Computed values

| compound | space group | system | functional | remark | result | experiment |
|---|---|---|---|---|---|---|
| BaSbS2F | Pnma | light: 638, lifetime: 1, gap: HSE06, bands: semilocal, shift: 0.8 | HSE06, with r2SCAN's spin-orbit correction and a shift set by hand | with an input set by hand | theoretical energy gap of the cell's light-absorbing material 1.73 eV | - |
| Mg3Ni3Rh8Ga2 | No. 221 | u: 1.0, j: 0.1, double counting: fixed, kelvin: 600 | PBEsol+DMFT at 600 K with U = 1 eV, J = 0.1 eV and a fixed double counting | - | proportion of states on the magnetic ions at the poorer edge of the DMFT band gap, defined as 0 if the gap is absent or set by a broad band 0.00 % | - |
| Pt2MoO7 | P21/c | - | PBEsol | - | magnetic moment per atom 0.00 μB per atom | - |
| GaNbTe3 | No. 147 | - | r2SCAN+rVV10 | - | cell volume per atom 29.2 Å³/atom | - |
| CaZnUO5 | Pm | - | r²SCAN | - | magnetic moment per atom 0.00 μB per atom | - |
| BaNiAlSi2 | No. 44 | - | r²SCAN | - | E_f -0.35 eV/atom | - |
| Ag2PtMoTe6 | P3m1 | - | r2SCAN+rVV10 | - | magnetic moment per atom 0.00 μB per atom | - |
| ZnZrO3 | No. 7 | - | r²SCAN | - | calculated density 5.86 g cm⁻³; ΔE vs. competing phases 24 meV per atom; cohesive energy 6.01 eV/atom | - |
| Ag3PtSbTe4 | No. 29 | - | r2SCAN+rVV10 | - | magnetic moment per atom 0.00 μB per atom | - |
| NiTe | No. 166 | - | r2SCAN+rVV10 | - | calculated density 7.37 g cm⁻³; cohesive energy 3.89 eV/atom; electronic DOS g(E_F) 0.68 per eV per atom | NiTe (NiAs type, P63/mmc): density 8.5 g/cm³ (X-ray density, X-ray powder diffraction); NiTe (P63/mmc): cohesive energy 660 kJ/mol, or 3.42 eV per atom (heats of formation) |
| Hf2MoO7 | No. 14 | - | r2SCAN+rVV10 | - | calculated density 8.01 g cm⁻³; ΔE vs. competing phases 53 meV per atom; cohesive energy 7.04 eV/atom | - |
| Fe3O4 | No. 6 | - | r2SCAN+U | - | theoretical smallest valence-to-conduction band separation at the same k-point 0.58 eV | - |
| TiCo8 | No. 139 | - | r²SCAN | - | cell volume per atom 11.2 Å³/atom | - |
| Zr2MnRu | No. 225 | - | r²SCAN | - | bulk elastic modulus 118 GPa | - |
| Y3Fe4Ge2Si4 | No. 65 | - | r²SCAN | - | shear elastic modulus 63 GPa; modulus of elasticity in tension 157 GPa | - |
| AgCuAl2O4 | No. 187 | - | r²SCAN | - | shear elastic modulus 72 GPa; modulus of elasticity in tension 190 GPa | - |
| ordered Mg1.5Zn0.5Co | No. 227 | - | r2SCAN+rVV10 | - | largest atom-resolved magnetic moment 1.72 μ_B; magnetic polarization J 0.00 T; absolute spin polarisation at the Fermi level 0.00 %; energy of the lowest non-ferromagnetic order relative to the ferromagnetic state -29 meV per magnetic atom | - |
| SrS2 | No. 140 | - | r²SCAN | - | E_f -1.62 eV/atom | - |
| LuCuO3 | No. 178 | - | r2SCAN+U | - | shear elastic modulus 68 GPa | - |
| Mn3P | No. 221 | - | r²SCAN | - | cell volume per atom 12.4 Å³/atom | Mn3P (I-4): volume 12.13 Å³/atom (diffraction) |
| PdHf2O6 | R-3m | - | r²SCAN | - | theoretical E_g 1.28 eV | - |
| Co5Ti7N6 | No. 123 | - | r²SCAN | - | cell volume per atom 10.4 Å³/atom | - |
| PaOs3B | No. 194 | - | r²SCAN | - | cell volume per atom 14.9 Å³/atom | - |
| Ca2RuO3(OH)3 | No. 146 | - | r2SCAN+rVV10 | - | magnetic moment per atom 0.00 μB per atom | - |